{"formula": "V2Ba2O5", "sg": "#123", "xc": "r2SCAN+U", "mean atomic volume [Å^3/atom]": 14.3}
{"formula": "Sc3P2", "sg": "Pnma", "xc": "DFT (r2SCAN)", "mean atomic volume [Å^3/atom]": 19.0}
{"formula": "Np2SrF12", "sg": "#140", "xc": "DFT (r2SCAN)", "mean atomic volume [Å^3/atom]": 16.2}
{"formula": "ScMg2SbO6", "sg": "#146", "xc": "DFT (r2SCAN)", "mean atomic volume [Å^3/atom]": 11.0}
{"formula": "NiLiO2", "sg": "#12", "xc": "r2SCAN+U", "mean atomic volume [Å^3/atom]": 8.4}
{"formula": "NiGaO3", "sg": "P-1", "xc": "r2SCAN+U", "mean atomic volume [Å^3/atom]": 9.4}
{"formula": "AgAsSe", "sg": "#4", "xc": "DFT (r2SCAN)", "mean atomic volume [Å^3/atom]": 23.9}
{"formula": "NbS2F2", "sg": "#2", "xc": "r2SCAN+rVV10", "mean atomic volume [Å^3/atom]": 16.6}
{"formula": "AlGaZnS4", "sg": "#82", "xc": "DFT (r2SCAN)", "mean atomic volume [Å^3/atom]": 20.9}
{"formula": "Zr6N5", "sg": "C2/m", "xc": "DFT (r2SCAN)", "mean atomic volume [Å^3/atom]": 13.2}
{"formula": "Sr2Mg17", "sg": "P63/mmc", "xc": "DFT (r2SCAN)", "mean atomic volume [Å^3/atom]": 25.8, "expt.": "volume 26.19 Å³/atom (diffraction)"}
{"formula": "AlOCl", "sg": "#59", "xc": "r2SCAN+rVV10", "mean atomic volume [Å^3/atom]": 14.7, "expt.": "volume 16.71 Å³/atom (diffraction)"}